B2 PrMg: theory against experiment

Volume: calculated: DFT-r2SCAN 30.16 Å³/atom | expt.: 29.14 Å³/atom (diffraction); 29.21 Å³/atom (diffraction); 29.61 Å³/atom (diffraction)
Formation energy: calculated: DFT-r2SCAN -0.129 eV/atom | expt.: -34.3 kJ/mol, or -0.178 eV/atom (formation enthalpy)